Calculated properties

The As_Si defect (site 2 of 5) in ordered Ge0.125Si0.875 [Pmm2, orthorhombic] (1 out of 28) was studied in DFT-HSE06, where its calculated largest eigenvalue gap in the neighborhood of the Fermi level equals 0.683 eV and its calculated energy gap between occupied and unoccupied states equals 0.000 eV.

The Mo_V defect in VCsCl6 [F-43m, cubic] (1 out of 4) was studied in DFT-HSE06, where its calculated largest eigenvalue gap in the neighborhood of the Fermi level equals 1.024 eV, its calculated energy gap between occupied and unoccupied states equals 0.959 eV, its total spin magnetic moment of the cell equals 1 μ_B and its maximum local spin moment equals 0.882 μ_B.

Within r2SCAN0, the neutral Vac_Ga defect (site 1 of 3) in AlGa2N3 [P-4m2, tetragonal] (cell size N_atoms = 48) (remark: doubtful: the cell, or its vacuum, may be too small for this result) is found to have a calculated largest eigenvalue gap in the neighborhood of the Fermi level of 2.054 eV, a calculated energy gap between occupied and unoccupied states of 2.054 eV, a total spin magnetic moment of the cell of 1 μ_B and a maximum local spin moment of 0.421 μ_B. Measurements on AlGa2N3 (alloy, P63mc) find a band gap of 4.09 eV (film, photoluminescence peak).

Within M06-SX, the Ca_Ba defect (8-fold site) in Ni5Ba6O15 [R32, rhombohedral] (1 out of 6) is found to have a calculated largest eigenvalue gap in the neighborhood of the Fermi level of 3.030 eV, a calculated energy gap between occupied and unoccupied states of 3.030 eV, a total spin magnetic moment of the cell of 2 μ_B and a maximum local spin moment of 1.733 μ_B.

N substituting for O in Mg2HfO4 [Fd-3m] (12.5% N) was studied in DFT-HSE06, where its calculated largest eigenvalue gap in the neighborhood of the Fermi level equals 3.636 eV, its calculated energy gap between occupied and unoccupied states equals 0.000 eV, its total spin magnetic moment of the cell equals 1 μ_B and its maximum local spin moment equals 0.672 μ_B.

Within HISS, the Sn_Sc defect (site 2 of 2) in cubic Sc2O3 (1 out of 16) is found to have a calculated largest eigenvalue gap in the neighborhood of the Fermi level of 4.330 eV, a calculated energy gap between occupied and unoccupied states of 1.449 eV, a total spin magnetic moment of the cell of 1 μ_B and a maximum local spin moment of 0.253 μ_B. Measurements on undoped Sc2O3 (Ia-3) find a band gap of 6.0 eV (approximate).

The Ag_Ni defect in Ni2SiO4 spinel (1 out of 8) was studied in DFT-PBEsol (remark: doubtful: the moment doesn't fit the electron count, so bands are partly filled on this k-mesh), where its calculated largest eigenvalue gap in the neighborhood of the Fermi level equals 0.289 eV and its calculated energy gap between occupied and unoccupied states equals 0.000 eV.

Within r2SCAN+SOC, K-site Rb in CdKCO3F [P-6c2, No. 188] (1 out of 6) is found to have a calculated largest eigenvalue gap in the neighborhood of the Fermi level of 3.714 eV and a calculated energy gap between occupied and unoccupied states of 3.714 eV. When undoped CdKCO3F (P-6m2) is measured, the optical gap is 5.46 eV (powder, UV-vis diffuse reflectance).

The C_N defect in AlBNP [Pmc2_1, orthorhombic] (1 out of 8) was studied in DFT-HSE06, where its calculated largest eigenvalue gap in the neighborhood of the Fermi level equals 0.820 eV and its calculated energy gap between occupied and unoccupied states equals 0.000 eV.

The Cl_Se defect (site 3 of 4) in Cd5MgSe4Te2 [P3m1, trigonal] (1 out of 12) was studied in DFT-HSE06 (remark: doubtful), where its calculated largest eigenvalue gap in the neighborhood of the Fermi level equals 0.840 eV.

The neutral Vac_La defect in TaLaCa2N4 [Pmn2_1, orthorhombic] (cell size N_atoms = 32) was studied in ωB97X (remark: doubtful), where its calculated largest eigenvalue gap in the neighborhood of the Fermi level equals 5.623 eV.

Within B3PW91, the Cl_O defect (site 3 of 4) in VBa2O4 [P2_1/c, monoclinic] (1 out of 16) (remark: doubtful) is found to have a calculated largest eigenvalue gap in the neighborhood of the Fermi level of 2.657 eV.